CrSb2Zr6 in P-62m was studied in optB86b-vdW, where its DOS within ~0.2 eV of E_F equals 0.936 states/eV per atom.
Within r2SCAN, HfIn4TiZr4 in P4/m is found to have a D_calc of 7.723 g/cm^3, a mean NN distance of 2.864 Å, an a of 7.581 Å and a mean distance d_avg of the 9 nearest atoms from the In site of 2.964 Å.
CoCuNiTi in Pmmm was studied in EAM (force field) (remark: doubtful: it relaxed to a cell whose proportions differ from the given one's by over 8%), where its G_Hill equals 45.35 GPa, its Young's modulus E in the Hill approximation equals 121.1 GPa, its ν_VRH equals 0.335, its aggregate compressional wave velocity V_P equals 4.931 km/s, its v_t (polycrystal) equals 2.454 km/s and its Debye temperature from elastic constants equals 352.1 K.
Within DD-r²SCANH, Li2O7Si3 in Pbcm ([100] axis strained uniaxially by +1.6%) is found to have a calculated smallest valence-to-conduction band gap at the same k-point of 9.864 eV.
Within r2SCAN, AlO6ScZn3 in R3m (under an applied pressure of 1.5 GPa) is found to have a hole eff. mass (directional harmonic avg.) of 1.196 mₑ.
Co2FeNiPt4 in P2/m (+1% biaxial (100) strain at constant perpendicular cell length) was studied in N12, where its DOS within ~0.2 eV of E_F equals 1.191 states/eV per atom, its spin polarisation in the vicinity of the Fermi level equals -62.05 % and its maximum local spin moment equals 2.803 μ_B.
Within r²SCAN+rVV10, NbS2Se2Sn in C2/m (sheared by +4.5% between the [010] and [001] axes) is found to have a DOS within ~0.2 eV of E_F of 0.419 states/eV per atom.
Within SevenNet-0 (machine-learned potential), O6ScTaTi in P-31c is found to have a compression modulus of 162 GPa.
TaMnIr2 in Pmmm (+0.75% biaxial strain in the (001) plane) was studied in r2SCAN (remark: not the ground state), where its DOS within ~0.4 eV of E_F equals 0.595 states/eV per atom, its spin polarisation in the vicinity of the Fermi level equals 0.47 % and its maximum local spin moment equals 3.174 μ_B.
211 MAX phase AlCTa2 (under an applied pressure of 10 GPa) was studied in HSE06, where its volume equals 14 A^3/atom.
Na3Ag3Bi2 in R-3m was studied in rev-vdW-DF2 (remark: doubtful: it includes the strain energy of another functional's geometry), where its ΔH_f equals -0.2 eV atom⁻¹.
Within PBEsol+DMFT, NbSe5W in P21/m is found to have a largest lasting magnetic moment of any d shell in the paramagnetic regime of 0.107 μ_B, a largest unscreened (instantaneous) d-shell local moment of 1.683 μ_B and a quasiparticle mass renormalisation of 1.074.
Within MACE-MPA-0 (machine-learned potential), Bi2CdO6 in P-31m is found to have a minimum optical phonon frequency ω_min at the Γ point (imaginary modes negative) of 64.74 cm^-1.
InAl4PAs4 in Imm2 was studied in r²SCANh, where its calculated band-gap energy equals 2.1 eV.
AlLaPd in Pnma was studied in PBEsol, where its calculated band-gap energy equals 0.0 eV.
Within PET-OMat-S (machine-learned potential), B4Ta3 in Immm ([001] axis strained uniaxially by -1.5%) is found to have a volume of 10 A^3/atom. As measured, unstrained B4Ta3 (Immm) has a volume of 10.30 Å³/atom (diffraction).
Within SevenNet-l3i5 (machine-learned potential), AsB4P3 in Amm2 (at the lattice parameters of B4P3Sb) is found to have a G_Hill of 72.13 GPa, a Young's modulus E in the Hill approximation of 179.9 GPa, a ν_VRH of 0.247, an aggregate compressional wave velocity V_P of 8.029 km/s, a v_t (polycrystal) of 4.655 km/s and a Debye temperature from elastic constants of 651.4 K.
Within PET-OMat-S (machine-learned potential), NiTa3 in Pm-3n is found to have a compression modulus of 192 GPa.
Within WC, Al8AsN2P4Sb in Fmm2 ([001] axis strained uniaxially by +4.5%) is found to have a DOS within ~0.4 eV of E_F of 0.095 states/eV per atom.
AlC2PbSc4 in P-6m2 was studied in PET-OMAD-S (machine-learned potential), where its c44 equals 36.93 GPa, its ν_VRH equals 0.248, its aggregate compressional wave velocity V_P equals 5.300 km/s, its v_t (polycrystal) equals 3.069 km/s and its Debye temperature from elastic constants equals 388.2 K.
Within r2SCAN, Ge2NbSc2Ti in P-4m2 ((001) plane strained biaxially by -3%) is found to have a volume of 18 A^3/atom.
Within HSE06, Nb2O6Sc in P21 ([100] axis strained uniaxially by +2%) is found to have a DOS within ~0.4 eV of E_F of 0.216 states/eV per atom.
IrAuF6 in R-3 was studied in r²SCAN+SOC, where its calculated band-gap energy equals 0.0 eV.
Within MACE-MPA-0 (machine-learned potential), Al6As7B in R3m is found to have a G_Hill of 34.16 GPa, a Young's modulus E in the Hill approximation of 90.14 GPa, a c11 of 134.9 GPa, a c12 of 62.30 GPa, a c13 of 50.73 GPa and a c33 of 151.7 GPa.